DFT results

## chalcopyrite lithium indium ditelluride
r²SCAN+rVV10, corrected for spin-orbit coupling results
calculated bandgap: 1.68 eV
lab value: band gap = 1.5 eV (tetragonal, direct)

## D022 TaPd3
HSEsol results
a-axis lattice constant: 3.858 Å
c-axis lattice parameter: 7.918 Å
lab value: a = 3.89 Å (TiAl3 type (DO22))

## Cs2AgF4 [Cmce]
r²SCANh results
calculated E_g^dir: 2.49 eV

## WB4 [P63/mmc]
r2SCAN meta-GGA results
a-axis lattice constant: 2.950 Å
c-axis lattice parameter: 10.952 Å

## 2H-stannic sulfide
r²SCAN+D3, under hydrostatic pressure results
B_0: 25 GPa
lab value: bulk modulus = 27.9 GPa

## colquiriite lithium calcium aluminium fluoride
rev-vdW-DF2 results
shear modulus (isotropic average): 37.9 GPa
orientation-averaged Young's modulus: 96.4 GPa
isotropic Poisson's ratio: 0.270
elastic constant C11: 119 GPa
elastic constant C12: 41.7 GPa
elastic constant C13: 51.0 GPa
lab value: Young's modulus = 96 GPa

## orthorhombic LaScO3 [Pnma], on the r2SCAN structure
r²SCAN0 results
calculated bandgap: 7.00 eV
lab value: band gap = 6.0 eV (onset of optical conductivity)

## yellow-phase CsSnI3 [Pnma]
optB88-vdW results
calculated bandgap: 2.04 eV

## CaV2O6 (calcium metavanadate) [C2/m]
r2SCAN meta-GGA results
E_form: -2.83 eV atom⁻¹
lab value: formation enthalpy = -2329.3 kJ/mol (single crystal, 298 K)

## Nd2Ti2O7 (neodymium dititanate) [P21]
revPBE results
high-frequency dielectric constant: 5.32

## B2 caesium bromide, structure relaxed with r2SCAN+rVV10
DD-r²SCANH with spin-orbit coupling results
calculated bandgap: 7.28 eV
lab value: band gap = 7.3 eV

## RuGa2 [Fddd]
vdW-DF-cx results
calculated E_g^dir: 0.89 eV

## Na2B8O13 (sodium octaborate) [P21/c]
r²SCANh results
E_form: -2.59 eV atom⁻¹
lab value: formation enthalpy = -5902.8 kJ/mol (298 K)

## Hg3AsS4Cl [P63mc], on the r2SCAN structure
r²SCANh results
calculated bandgap: 2.31 eV
lab value: band gap = 2.41 eV (optical absorption)

## rhombohedral bismuth(III) iodide
r²SCAN+D3 results
calculated E_g^dir: 2.77 eV
lab value: smallest direct gap = 1.96 eV (single crystal, spectroscopic ellipsometry)

## CeN [Fm-3m]
AM05 results
cell volume per atom: 15.5 A^3/atom
lab value: volume = 15.73 Å³/atom (diffraction)

## Eu2ZnGe2OS6 [P-421m]
r²SCAN+rVV10 results
spin moment per Eu atom: 6.79 Bohr magnetons

## LaOBr (lanthanum oxide bromide) [P4/nmm]
r²SCAN+D3 results
calculated E_g^dir: 4.22 eV
lab value: band gap = 5.35 eV (powder, diffuse reflectance)

## Mn3Si (trimanganese silicide) [Fm-3m]
GGA-PBEsol results
a-axis lattice constant: 5.549 Å
lab value: a = 5.722 Å (cubic DO3 (ordered Fe3Al type), powder X-ray diffraction)

## CsTa3O6(SeO3)2 [P-3m1], at the r²SCAN equilibrium geometry
evGW0 results
calculated E_g^dir: 5.01 eV

## rutile GeO2 [P42/mnm]
GGA-PBE results
calculated E_g^dir: 1.23 eV
lab value: band gap = 4.68 eV (rutile)

## scheelite-type strontium molybdate(VI)
r2SCAN meta-GGA results
cohesion energy: 5.89 eV atom⁻¹

## CsB3O5 [P212121], on the r2SCAN structure
DD-RSH-CAM with spin-orbit coupling results
calculated E_g^dir: 10.08 eV
lab value: optical gap = 7.42 eV (absorption edge)

## YbVO4 [I41/amd]
AM05 results
magnetization M: 0.17 μ_B/atom

## B3 aluminum monophosphide
revTPSS results
a-axis lattice constant: 5.484 Å
lab value: a = 5.467 Å (cubic, 298 K)

## NaB15 [Imma]
GGA-PBE results
unit-cell edge length b: 10.297 Å
c-axis lattice parameter: 8.415 Å
lab value: a = 5.847, b = 10.298, c = 8.415 Å (diffraction, on the paper's own axes)

## bismuthinite (bismuth sulphide)
PBEsol, Reuss's bound, as under hydrostatic pressure results
B_0: 36 GPa
lab value: bulk modulus = 36.6 GPa

## monoclinic diarsenic tritelluride
B3LYP results
remark: it relaxed far from the starting structure
E_form: 0.07 eV atom⁻¹
lab value: formation enthalpy = -37.656 kJ/mol, or -0.078056 eV/atom (298.15 K)

## monoclinic CaSi2O5
MS2 results
shear modulus (isotropic average): 71.6 GPa
orientation-averaged Young's modulus: 189 GPa
isotropic Poisson's ratio: 0.322
elastic constant C11: 269 GPa
elastic constant C12: 89.1 GPa
elastic constant C13: 94.3 GPa

## tetragonal dimanganese boride
r2SCAN meta-GGA results
a-axis lattice constant: 5.106 Å
lab value: a = 5.148, c = 4.208 Å (CuAl2 type, X-ray diffraction)

## strontiofluorite (strontium difluoride)
revTPSS results
elastic constant C33: 119 GPa
elastic constant C44: 33.6 GPa
elastic constant C66: 33.6 GPa
lab value: C44 = 31.28 GPa (fluorite, single crystal, 300 K, ultrasonic)

## chalcopyrite AgGaSe2 [I-42d]
GGA-PBEsol results
B_0: 60 GPa
lab value: bulk modulus = 65 GPa (chalcopyrite)